Simulation summary

NbWMo2S8 in Pmm2, -3% biaxial strain in the (010) plane | GFN1-xTB (tight binding) (remark: doubtful: it relaxed to a cell whose proportions differ from the given one's by over 8%) | volume 16 Å³/atom
Ti2CN in Pmmn | PBE | density of states within about 0.2 eV of the Fermi energy 0.285 states/eV per atom
PdIr3SiGe3 in Pm | PBE | volume 16 Å³/atom
YLiH2F2 in R3m | HSE06@PBE | computed E_g (direct) 5.001 eV
RbSbF6 in R-3 | MS2 | computed E_g (direct) 5.728 eV
LiBr in Pm-3m | vdW-DF2 | computed E_g (direct) 3.866 eV [experimental value: LiBr (rock salt, Fm-3m): band gap 7.6 eV (mostly low-temperature values)]
Ba3SeTe2 in P-6m2 | PBE | average electron effective mass 0.54 mₑ
Pb4GeSn3 in P2 | r2SCAN | min. Pb–1NN distance 2.788 angstrom | distance from Pb to its farthest first-shell neighbor 2.969 angstrom
HfZrNbN3 in I4mm, +0.8% biaxial strain in the (001) plane | PET-MAD-S 1.6 (machine-learned potential) | volume 12 Å³/atom
Si3N2P2 in P21/m, on the lattice of Ge3N2P2 | vdW-DF-cx (remark: doubtful: the gap is so narrow that the bands may be crossed or inverted) | computed E_g (direct) 0.738 eV
Ca2N (dicalcium nitride) in R-3m | PBEsol | volume 23 Å³/atom [experimental value: volume 24.02 Å³/atom (298 K, diffraction)]
HfZrGe2O8 in I-4, -4.5% biaxial strain in the (001) plane | GW (G₀W₀@PBE) | computed band-gap energy 6.3 eV